Measurements on CrF2 (P21/c) find an ordered moment of 3.96 μB (for Cr, 4.2 K). r²SCAN predicts that chromium(II) fluoride in P2_1/c has a site magnetic moment (max.) of 3.10 μB, a spontaneous magnetization of 1.19 T and an energy of the lowest non-ferromagnetic order relative to the ferromagnetic state of 1.6 meV per magnetic atom.
r²SCAN predicts that Lu2NbO5(OH) in Cc has a density of 7.47 g/cm^3, an energy above the convex hull of competing phases of 75 meV/atom and a cohesive energy of 6.56 eV/atom.
r2SCAN+rVV10 predicts that Li2NiMn3O8 in R-3m has a mean atomic volume of 10 Å^3/atom.
As measured, Sr3Au8Sn3 (Pnnm) has a volume of 22.72 Å³/atom (273 K, diffraction). r²SCAN predicts that Sr3Au8Sn3 in C2/m has a mean atomic volume of 24 Å^3/atom.
r²SCAN gives MnFePd2 in I4/mmm a density of 9.33 g/cm^3, an energy above the convex hull of competing phases of 63 meV/atom, a cohesive energy of 4.30 eV/atom and a density of states at the Fermi level of 0.52 per eV per atom.
r²SCAN predicts that Ca2EuVO6 in R-3 has a mean atomic volume of 13 Å^3/atom.
r²SCAN predicts that TlAu3I4 in P-1 has a ΔHf of -0.2 eV/atom.
a Pourbaix diagram (r2SCAN+rVV10, with tabulated energies of ions and oxides) predicts that 2H-barium manganite in P6_3/mmc has a maximum percentage of non-O, non-H atoms lost to dissolution or gas evolution at pH 14 from 0.6 to 1.5 V of 100 %, a PBR based on oxygen-containing solid products at the largest decomposition driving force (pH 14, 0.6 to 1.5 V) of 0.0 and a max. ΔG_pbx (pH 14, 0.6 to 1.5 V) of 0.13 eV/atom.
HSE06 predicts that Ba2IF3 in P-3m1 has a calculated electronic band gap of 5.9 eV.
r2SCAN+rVV10 gives BiScSe3 in P2/m a mean atomic volume of 27 Å^3/atom.
r2SCAN+U gives RbFeCr2O8 in C2/m a density of 3.24 g/cm^3 and an energy above the convex hull of competing phases of -30 meV/atom.
When Li2MnSnS4 (Pc) is measured, the density is 2.981 g/cm³ (β, monoclinic, calculated from X-ray cell). r²SCAN predicts that Li2MnSnS4 in Pc has a density of 2.96 g/cm^3, an energy above the convex hull of competing phases of -15 meV/atom and a cohesive energy of 3.77 eV/atom.
r²SCAN predicts that TaFeRu2 in Fm-3m has a ΔHf of -0.3 eV/atom.
r²SCAN gives EuAg4Al in P-6m2 a site magnetic moment (max.) of 6.89 μB, a spontaneous magnetization of 0.67 T, an absolute DOS spin polarization at EF of 29 % and an energy of the lowest non-ferromagnetic order relative to the ferromagnetic state of 5 meV per magnetic atom.
r2SCAN+rVV10 predicts that Cs2TlAsI6 in Fm-3m has a density of 4.88 g/cm^3, an energy above the convex hull of competing phases of 41 meV/atom and a cohesive energy of 2.51 eV/atom.
HSE06 predicts that NaCuTe in P4/nmm has a calculated electronic band gap of 1.6 eV.